PBEsol run on MoN (P6_3/mmc), Ti at the Mo position (site 1 of 2), doped at 1 in 16, biaxially strained by -0.8% in the (0001) plane finished: a-axis length = 2.809 Å, unit-cell parameter c = 11.32 Å, avg. dopant–NN distance (6 neighbors) = 2.110 Å, relative change in volume per atom = -0.278 %
PBEsol run on BiAgAsI(11-20) slab (R3m), d_slab = 8.3 Å (remark: doubtful: the cells may differ in a second way, such as a distortion that only some of them made, so their differences needn't come from the stated change) finished: ionization energy = 5.07 eV
HSE06 run on InS (P6_3/mmc), ultrathin sheet, number of layers: 4 finished: theoretical Eg = 1.94 eV [experiment: bulk InS (Pnnm): band gap = 1.9 eV (single crystal, 300 K, optical measurements)]
PBEsol run on PtNiCu2 (C2/m) finished: a-axis length = 8.535 Å, cell length b = 2.631 Å, unit-cell parameter c = 4.400 Å, ρ = 13.06 g/cm³, mean distance to the closest neighbouring atom = 2.521 Å, β angle of the conventional unit cell = 101.4 deg
PBEsol run on Sn3Pb5Se8 (P2/m), neutral Se vacancy (site 3 of 5), 32-atom supercell (remark: doubtful) finished: total magnetization of the cell = 0.087 Bohr magnetons
PBEsol run on Ta2HfSi6, (001) surface slab, t_film ≈ 13 Å, surface ∥ parent {0001}_hex, V replacing the outermost Si finished: electron work function = 5.10 eV
PBE run on Ge5Si(010) slab (Imm2), 12.0 Å thick hydrogen-passivated film finished: ionization energy = 4.45 eV
SevenNet-l3i5 (machine-learned potential) run on ordered Hf0.25Zr0.25Ti0.5S2 (P2) finished: formation energy = -1.29 eV per atom